First-principles data

KNa3Te2O6 (space group P-3) by DFT-PBEsol -> volume 16.1 Å³ per atom
epsilon-FeSi-type nickel monosilicide by PW91 -> volume 11.6 Å³ per atom [experimental value: NiSi (Pnma): volume 12.10 Å³/atom (diffraction)]
Si3SnGe2 (space group Cm) by PET-OMat-S (machine-learned potential) -> volume 23.8 Å³ per atom
Zn2CaAs2 (space group P-3m1, no. 164) by PET-OMAD-S (machine-learned potential) -> volume 20.4 Å³ per atom [experimental value: volume 21.03 Å³/atom (diffraction)]
Ag4SrSb2 (space group R-3m, no. 166) by SevenNet-0 (machine-learned potential) -> volume 23.9 Å³ per atom [experimental value: volume 23.19 Å³/atom (295 K, diffraction)]
PdBaLiH3 (space group P63/mmc, no. 194) by MACE-MPA-0 (machine-learned potential) -> volume 14.8 Å³ per atom
ZnSnO3 (space group C2/m) by MACE-MPA-0 (machine-learned potential) -> volume 12.8 Å³ per atom
KNbS3 (space group R3m) by DFT-PBEsol -> volume 22.9 Å³ per atom
Mn2CdS4 (space group Fd-3m, no. 227) by SevenNet-l3i5 (machine-learned potential) (remark: not the ground state) -> volume 20.3 Å³ per atom
Nb3TaNa4O12 (space group Im-3m, no. 229) by SevenNet-0 (machine-learned potential) -> volume 12.8 Å³ per atom
face-centered cubic lithium by DFT-PBEsol -> volume 20.2 Å³ per atom [experimental value: volume 21.35 Å³/atom (diffraction)]
Sc3In2N5 (space group Immm, no. 71) by PET-OMat-S+D3(BJ) (machine-learned potential) -> volume 11.8 Å³ per atom